DFT results

crystal & space group & case & experiment & theory & remark & result \\
\hline
wurtzite CuH & - & - & - & DFT-LDA & - & harmonic mean of the directional hole effective masses 0.440 m₀ \\
HfZr2VN4 & Cm & +1.5% uniaxial strain along [100] & - & DFT (PBEsol) & - & magnetic moment 0.00 μB per atom \\
WZ InAs & - & shear strain of +4.5% between the [0001] and [1-100] directions & - & DFT (r2SCAN) & - & E(ε) − E(0) 4.160 meV per atom; shear component of the stress tensor 1.037 GPa \\
HfTaMoS6 & R3 & - & - & DFT-LDA & doubtful & V/N 18.0 A^3/atom \\
Pd3Co & P6_3/mmc & - & - & PET-OMat-S (machine-learned potential) & - & formation enthalpy 0.04 eV atom⁻¹ \\
InScGe2O7 & C2/m & C2 order with 67% unlike pairs & - & DFT (PBEsol) & - & formation enthalpy -2.17 eV atom⁻¹ \\
Pt3Mn4Cu & I4/mmm & at a pressure of 15 GPa & - & DFT (PBEsol) & - & lattice constant a 3.653 Å; lattice parameter c 14.58 Å; calculated density 14.82 g/cm3; mean nearest-neighbor separation 2.567 Å; average of the 12 shortest interatomic distances from the Mn site 2.581 Å \\
NbW8 & I4/mmm & - & - & DFT (r2SCAN) & - & V/N 16.2 A^3/atom \\
RbTl2TaSe4 & I-42m & - & - & GAM & - & CBM effective mass 2.19 m₀ \\
Cu5Si & C2/m & - & - & WC & doubtful: it includes the strain energy of another functional's geometry & formation enthalpy -0.07 eV atom⁻¹ \\
C18H10Cl2O2S2 & P-1 & - & optical gap = 2.08 eV (295 K, optical spectroscopy) & HSE06+D3 & - & calculated band gap 2.07 eV \\
ordered Cd0.25Hg0.75S & R3m & -2.4% [11-20] uniaxial strain & - & GAM & doubtful: the gap is so narrow that the bands may be crossed or inverted & calculated band gap 0.04 eV \\
ordered HgSnSe0.5Te1.5 & C2/m & - & - & SCAN & - & DOS within ~0.2 eV of EF 0.383 states/eV per atom \\
C8H6Se2 & P2_1/c & - & - & PBEsol+D3(BJ) & - & calculated band gap 2.31 eV \\
RhCo6 & C2/m & - & - & DFT (PBEsol) & - & calculated band gap 0.00 eV \\
ordered Sn0.2Ge0.8S & Immm & - & - & DFT (PBEsol) & - & formation enthalpy -0.32 eV atom⁻¹ \\